Simulation summary

Crystal & Space group & lab value & Theory & Result \\
\hline
CaSe & F-43m & - & Boltzmann equation in r2SCAN+rVV10 & coherence fraction κ$_C$/(κ$_P$ + κ$_C$) at 300 K from r2SCAN BTE calculations 1.29 %; κ$_L$ anisotropy (max/min) at 300 K from the r²SCAN phonon BTE 1.00; lowest directional κ$_L$ at 300 K (r2SCAN+vdW) 6.80 W m⁻¹ K⁻¹; mean relative phonon linewidth at 300 K (BTE, r2SCAN) 1.72 %; direction-averaged lattice contribution to the thermal conductivity at 300 K from Boltzmann transport theory at the r2SCAN level 6.77 W m⁻¹ K⁻¹ \\
AgCu₂AsTe₄ & I4̄2m & - & Boltzmann equation in r2SCAN+rVV10 & coherence fraction κ$_C$/(κ$_P$ + κ$_C$) at 300 K from r2SCAN BTE calculations 4.04 %; mean fractional phonon linewidth ⟨Γ/ω⟩ at T = 300 K from vdW-corrected r²SCAN 2.4 % \\
Ga$_2$Sr$_2$S$_5$ & Pbca & - & Boltzmann equation in r2SCAN & coherence fraction κ$_C$/(κ$_P$ + κ$_C$) at 300 K from r2SCAN BTE calculations 19.13 %; κ$_L$ anisotropy (max/min) at 300 K from the r²SCAN phonon BTE 1.32; r2SCAN BTE phonon thermal conductivity κ$_{ph}$ in the direction of poorest heat conduction at 300 K 1.28 W m⁻¹ K⁻¹; mean relative phonon linewidth at 300 K (BTE, r2SCAN) 2.17 %; average lattice thermal conductivity at 300 K (r2SCAN) 1.54 W m⁻¹ K⁻¹ \\
Ga$_2$Ca$_2$SeS$_4$ & P-3m1 & - & Boltzmann equation in r2SCAN+rVV10 & coherence fraction κ$_C$/(κ$_P$ + κ$_C$) at 300 K from r2SCAN BTE calculations 2.07 %; κ$_L$ anisotropy (max/min) at 300 K from the r²SCAN phonon BTE 6.44; r2SCAN BTE phonon thermal conductivity κ$_{ph}$ in the direction of poorest heat conduction at 300 K 1.65 W m⁻¹ K⁻¹; mean relative phonon linewidth at 300 K (BTE, r2SCAN) 1.37 %; average κ$_{lat}$ (r2SCAN+vdW, 300 K) 7.64 W m⁻¹ K⁻¹ \\
cristobalite-type BAsO$_4$ & - & - & Boltzmann equation in r2SCAN & coherence fraction κ$_C$/(κ$_P$ + κ$_C$) at 300 K from r2SCAN BTE calculations 0.26 %; κ$_L$ anisotropy (max/min) at 300 K from the r²SCAN phonon BTE 1.20; r2SCAN BTE phonon thermal conductivity κ$_{ph}$ in the direction of poorest heat conduction at 300 K 34.86 W m⁻¹ K⁻¹; mean relative phonon linewidth at 300 K (BTE, r2SCAN) 0.70 %; average lattice thermal conductivity at 300 K (r2SCAN) 39.45 W m⁻¹ K⁻¹ \\
InAsTe$_3$ & P2$_1$/m & - & Boltzmann equation in r2SCAN+rVV10 & coherence fraction κ$_C$/(κ$_P$ + κ$_C$) at 300 K from r2SCAN BTE calculations 17.55 %; mean fractional phonon linewidth ⟨Γ/ω⟩ at T = 300 K from vdW-corrected r²SCAN 5.0 % \\
CdZn2O3 & Cc & - & Boltzmann equation in r2SCAN & coherence fraction κ$_C$/(κ$_P$ + κ$_C$) at 300 K from r2SCAN BTE calculations 2.11 %; κ$_L$ anisotropy (max/min) at 300 K from the r²SCAN phonon BTE 1.19; r2SCAN BTE phonon thermal conductivity κ$_{ph}$ in the direction of poorest heat conduction at 300 K 9.23 W m⁻¹ K⁻¹; r2SCAN average phonon linewidth-to-frequency ratio at 300 K 1.0 %; average lattice thermal conductivity at 300 K (r2SCAN) 10.18 W m⁻¹ K⁻¹ \\
Fe$_2$BaOS$_2$ & Pmmn & - & Boltzmann equation in r2SCAN & coherence fraction κ$_C$/(κ$_P$ + κ$_C$) at 300 K from r2SCAN BTE calculations 2.64 %; mean relative phonon linewidth at 300 K (BTE, r2SCAN) 1.88 % \\
Cd2Ge2Sb3P & C2 & - & Boltzmann equation in r2SCAN+rVV10 & coherence fraction κ$_C$/(κ$_P$ + κ$_C$) at 300 K from r2SCAN BTE calculations 1.30 %; κ$_{lat}$ anisotropy (most conductive over least conductive direction) at T = 300 K in r2SCAN with a dispersion correction 1.14; lowest directional κ$_L$ at 300 K (r2SCAN+vdW) 3.88 W m⁻¹ K⁻¹; mean fractional phonon linewidth ⟨Γ/ω⟩ at T = 300 K from vdW-corrected r²SCAN 1.3 %; direction-averaged lattice contribution to the thermal conductivity at 300 K from Boltzmann transport theory at the r2SCAN level 4.16 W m⁻¹ K⁻¹ \\
Ti$_2$PbO$_5$ & Pmmn & - & Boltzmann equation in r2SCAN & coherence fraction κ$_C$/(κ$_P$ + κ$_C$) at 300 K from r2SCAN BTE calculations 16.54 %; κ$_L$ anisotropy (max/min) at 300 K from the r²SCAN phonon BTE 2.90; r2SCAN BTE phonon thermal conductivity κ$_{ph}$ in the direction of poorest heat conduction at 300 K 1.37 W m⁻¹ K⁻¹; mean relative phonon linewidth at 300 K (BTE, r2SCAN) 3.89 %; average lattice thermal conductivity at 300 K (r2SCAN) 2.77 W m⁻¹ K⁻¹ \\
SrAs2O6 & P63/mcm & - & Boltzmann equation in r2SCAN & coherence fraction κ$_C$/(κ$_P$ + κ$_C$) at 300 K from r2SCAN BTE calculations 2.36 %; κ$_L$ anisotropy (max/min) at 300 K from the r²SCAN phonon BTE 2.30; r2SCAN BTE phonon thermal conductivity κ$_{ph}$ in the direction of poorest heat conduction at 300 K 8.18 W m⁻¹ K⁻¹; mean relative phonon linewidth at 300 K (BTE, r2SCAN) 0.91 %; average lattice thermal conductivity at 300 K (r2SCAN) 15.29 W m⁻¹ K⁻¹ \\
epsilon-GaSe & - & thermal conductivity = 16.2 W/(m K) (single crystal, in the basal plane, 300 K, read from curves of Guseinov & Rasulov 1966) & Boltzmann equation in r2SCAN+rVV10 & coherence fraction κ$_C$/(κ$_P$ + κ$_C$) at 300 K from r2SCAN BTE calculations 0.25 %; κ$_L$ anisotropy (max/min) at 300 K from the r²SCAN phonon BTE 15.37; r2SCAN BTE phonon thermal conductivity κ$_{ph}$ in the direction of poorest heat conduction at 300 K 1.69 W m⁻¹ K⁻¹; mean relative phonon linewidth at 300 K (BTE, r2SCAN) 0.70 %; average κ$_{lat}$ (r2SCAN+vdW, 300 K) 17.9 W m⁻¹ K⁻¹ \\